At the r2SCAN level, ZrPd9Au2 in P4/mmm, no. 123 shows an unscreened free-carrier plasma energy ħω_p of 4.10 eV, a smallest principal value of unscreened ħω_p of 3.94 eV, a −ε_1/ε_2 at 633 nm of 0.25, a fraction of incident sunlight absorbed by an opaque specimen of 36 %, a luminous transmittance of a 10 nm thick film of 22 % and an energy width ΔE of the hyperbolic window of 0.00 eV. At the r2SCAN+rVV10 level, TlHoS2 in R-3m, no. 166 shows a ⟨V_Bader⟩(Tl) of 29.1 Å³, a ⟨V_Bader⟩(Ho) of 15.2 Å³ and a ⟨V_Bader⟩(S) of 28.6 Å³. Experiment gives SrRuO3 (Pnma) an ordered moment of 1.4 μB (for Ru, neutron powder diffraction). At the r2SCAN level, SrRuO3 in P21/m shows a largest spin magnetic moment in an atom-centered sphere of 0.97 μ_B. According to r2SCAN+rVV10, Tl3CrSe4 in I-43m, no. 217 has a formation energy of -0.46 eV per atom. According to r2SCAN+U, K2Mn(CO3)2 in R-3m, no. 166 has a volume per atom of 12.6 Å^3/atom. At the r2SCAN level, ZrAl3 in Pmmn, no. 59 shows an average interband contribution to Im(ε) in the 800–2500 nm range of 31. At the r2SCAN level, YbMg2RuH8 in P-3m1 shows a d_NN(Ru–H) of 1.68 Å, a d_NN(Mg–H) of 1.90 Å and a d_NN(Yb–H) of 2.47 Å. According to r2SCAN+U+rVV10 shifted to the HSE06 gap, TlGeVBr6 in P312 has a real part of the refractive index at 589 nm with the electric field perpendicular to c of 1.76 and a real part of the refractive index for E ∥ c at 589 nm of 2.23. At the r2SCAN level, Co3Te4 in C2/m shows a G-modulus of 43.4 GPa, a modulus of elasticity in tension of 107 GPa, a lateral contraction ratio ν of 0.23, a calculated density of 8.00 g/cm^3, a hydrostatic bulk modulus of 65.5 GPa and a universal anisotropy index (5G_V/G_R + K_V/K_R − 6) of 0.25. According to r2SCAN+U, Rb2Co(SO4)2·6H2O in P21/c has a net spin moment of 0.10 Bohr magnetons per atom. At the r2SCAN+rVV10 level, C20H26N4 in P-1, no. 2 shows a G-modulus of 5.3 GPa, a modulus of elasticity in tension of 14.0 GPa, a lateral contraction ratio ν of 0.32, a calculated density of 1.28 g/cm^3, a hydrostatic bulk modulus of 12.3 GPa and a universal anisotropy index (5G_V/G_R + K_V/K_R − 6) of 4.0. According to r2SCAN+rVV10, SbN2Te2 in C2/m, no. 12 has a reflectance dip wavelength of 630 nm and a reflectance at the dip of 26 %.